Calculated properties

## Al2STe2 (I4_1md)
DFT (LDA) results
calculated energy band gap: 1.5 eV

## Ta2W2Ti (I4mm)
HSE12s results
calculated energy band gap: 0.0 eV

## PbCd2SeTe2 (Cm), -1.5% uniaxial deformation along [010]
DFT-PBEsol results
calculated energy band gap: 1.2 eV

## Ta5Pt3 (Cmmm)
HSE03 results
calculated energy band gap: 0.0 eV

## BaSrZnAg (F-43m)
DFT-r2SCAN results
calculated energy band gap: 0.0 eV

## ZnHgSn2O6 (R3), cell parameters taken from ZnHgPb2O6
HSE12+SOC results
calculated energy band gap: 2.0 eV

## BaSrOsH6 (F-43m)
DFT-r2SCAN results
calculated energy band gap: 2.5 eV

## Mg3HgO4 (Cmmm)
DFT-HSE06 results
calculated energy band gap: 2.1 eV

## HgSnSe (Cmme), at p = 6 GPa
DFT-PBEsol results
calculated energy band gap: 0.0 eV

## Zr2NiSn (P2_1/m)
DFT-HSE06 results
calculated energy band gap: 0.0 eV

## HfZrTiN3 (P-6m2)
r²SCAN+SOC results
calculated energy band gap: 0.0 eV

## BaSrPdAg (Amm2), (001) plane strained biaxially by -1%
DFT-HSE06 results
calculated energy band gap: 0.0 eV

## CsMgZn3As3 (Pmm2)
r²SCAN0 results
calculated energy band gap: 2.0 eV

## Tl2ZnF4 (I4/mmm), cell parameters taken from K2ZnF4
DFT (LDA) results
calculated energy band gap: 3.3 eV

## Pt5Ag (Cmmm), cell parameters taken from Pt5Cu
BLYP results
calculated energy band gap: 0.0 eV

## Sn2CdO2Cl2 (C2/m), cell parameters taken from Sn2ZnO2Cl2
DFT-HSE06 results
calculated energy band gap: 2.9 eV

## PdLiIn2 (Fm-3m)
HISS+SOC results
calculated energy band gap: 0.0 eV

## AlGa3TiO8 (Cm), at p = 10 GPa
AM05 results
calculated energy band gap: 2.7 eV

## RbLiBr2 (Immm)
DFT-r2SCAN results
calculated energy band gap: 4.9 eV

## ZnLi3 (I4/mmm)
DFT-HSE06 results
calculated energy band gap: 0.0 eV

## AgCuAl2Se4 (I-4), at p = 4 GPa
DFT-r2SCAN results
calculated energy band gap: 1.7 eV

## AlBN2 (Pmn2_1)
sX-LDA results
calculated energy band gap: 5.3 eV

## Pb5C3Ge2 (I-4m2)
DFT-HSE06 results
calculated energy band gap: 0.0 eV

## ZnAt2 (P42/nmc)
HSE06+D3 results
calculated energy band gap: 2.3 eV

## Li2SrO2 (P-3m1)
DFT-HSE06 results
calculated energy band gap: 5.8 eV

## ScHfTi4 (P-6)
DFT-HSE06 results
calculated energy band gap: 0.0 eV

## Pd5Ge (C2/m)
DFT-PBEsol results
calculated energy band gap: 0.0 eV

## Mg2HgZn5Se8 (P3m1), +3% uniaxial deformation along [11-20]
DFT-HSE06 results
calculated energy band gap: 1.4 eV

## CaTiPt2Al (I-4m2)
PBEsol+DMFT results
calculated energy band gap: 0.0 eV

## MgScGa2 (P4/mmm)
AM05 results
calculated energy band gap: 0.0 eV

## LiMgVO4 (Cmcm)
DFT-HSE06 results
calculated energy band gap: 5.0 eV
experiment: band gap = 3.43 eV (powder, UV-Vis diffuse reflectance)

## RhAl2In (I-4m2)
HISS results
calculated energy band gap: 0.0 eV